Calculated properties

Crystal & Symmetry & Case & experiment & Functional & Result \\
\hline
LiCaP(10-10) & P-62m, #189 & slab thickness = 6.0 Å & - & PBEsol & surface energy 1.11 J/m2 \\
NaTaO3 (sodium metatantalate) & R3c, #161 & - & NaTaO3 (Pnma): volume = 11.74 Å³/atom (diffraction) & PBEsol & volume 11.9 Å³/atom \\
HfSSe & P2_1/m, #11 & freestanding sheet, 1L & - & PBE+D3(BJ) & cleavage energy 0.39 J/m2 \\
Ti2BC(100) & P2_1/m, #11 & slab thickness = 8.7 Å & - & r2SCAN & surface energy 1.75 J/m2 \\
Y4Sb2S3 & P-6m2, #187 & - & - & PBEsol & density 4.834 g/cm³; mean distance to the nearest neighbour 2.779 Å; lattice constant a 8.319 Å; lattice constant c 3.985 Å; mean distance from Sb to its 6 nearest neighbours 3.121 Å \\
WMoC(010) & Pna2_1, #33 & slab thickness = 12.2 Å & - & PBE & work function 4.20 eV \\
ZrSiN2F2 & - & slab cut parallel to the (010) plane, ~7 Å thick, indexed on the ordered crystal's axes, outermost F replaced by Cl & - & HSE06@PBE & calculated band gap 4.26 eV \\
TiSnS2Se2 & Pm & - & - & BLYP & density of states within about 0.2 eV of the Fermi level 0.246 states/eV per atom \\